Crystal & Symmetry & Case & Method & Remark & Result & experiment \\
\hline
Mg3ZnO4 & R-3m & - & rigid-ion Morse (force field) & - & volume 9.4 A^3/atom & - \\
B3 ZnO & - & -1.6% biaxial strain in the (110) plane & r²SCAN & - & calculated E$_{g}$ (direct) 1.112 eV & unstrained ZnO (zinc blende, F-43m): band gap 3.27 eV \\
hexagonal CaH$_{2}$ & - & started as P63/mmc & r²SCAN & - & E$_{form}$ -0.61 eV atom⁻¹ & CaH2 (orthorhombic, Pnma): formation enthalpy -181.5 kJ/mol \\
MgSc2O4 & Cmce & - & HSE06 & - & calculated E$_{g}$ (direct) 5.256 eV & - \\
InSe & C2/m, No. 12 & - & HSE06+D3 & without LO-TO splitting & top zone-centre optical mode 228 cm-1 & InSe (gamma (layered), R3m): highest zone-centre phonon 227 cm⁻¹ (Raman) \\
BiSc$_{3}$SeTe$_{5}$ & Cm, No. 8 & -2% biaxial strain in the (100) plane & r2SCAN+rVV10 & - & ΔE vs. the undeformed cell 6.929 meV/atom; ⟨σ$_{∥}$⟩ (tension positive) -1.881 GPa & - \\
PbCaF$_{6}$ & R$\bar{3}$, No. 148 & - & QSGW & - & calculated band gap 9.77 eV & - \\
MgCa$_{2}$Ba & P4/mmm, No. 123 & - & GGA-PBEsol & - & E$_{form}$ -0.01 eV atom⁻¹ & - \\